DFT results

[PBEsol] KZnSb (space group P-6m2), under biaxial strain of +4.5% in the (0001) plane: strain normal to the (0001) plane = -1.268 %
[PET-OMat-S (machine-learned potential)] NiAl3 (space group P-6m2): volume = 14.4 Å³/atom
[GW (G₀W₀@PBE)] rock-salt SrSe, P = 2 GPa: calculated band gap = 3.36 eV; vs expt.: SrSe (NaCl structure, Fm-3m) at ambient pressure: band gap 3.81 eV (2 K, indirect, X-Gamma)
[PET-OMAD-S (machine-learned potential)] BaGe2 (space group P-3m1): elastic constant C44 = 41.74 GPa, Poisson's ratio (Hill average) = 0.243, longitudinal speed of sound in a polycrystal = 3.782 km/s, transverse speed of sound in a polycrystal = 2.204 km/s, elastic Debye temperature = 242.8 K
[PBEsol] kotulskite (PdTe) (space group P63/mmc), under biaxial strain of +0.75% in the (0001) plane: phonon-limited resistivity at 300 K = 21.5 μΩ cm; vs expt.: unstrained PdTe (NiAs-type hexagonal, P63/mmc): resistivity 61.7 μΩ cm (single crystal, 300 K, four-probe resistivity)
[PBEsol] chalcopyrite LiGaTe2 (remark: doubtful): mean electron mass = 0.50 m_e
[PBEsol] B2 MgAg (space group Pm-3m), +0.8% biaxial strain in the (110) plane: phonon-limited resistivity at 300 K = 3.9 μΩ cm; vs expt.: unstrained MgAg (Pm-3m): resistivity 4.873 μΩ cm
[PET-MAD-S 1.6 (machine-learned potential)] zinc-blende CdTe (space group F-43m), under biaxial strain of +2% in the (001) plane (remark: without LO-TO splitting): top optical phonon = 133 cm-1; vs expt.: unstrained CdTe (F-43m): highest zone-centre phonon 141 cm⁻¹ (Raman scattering)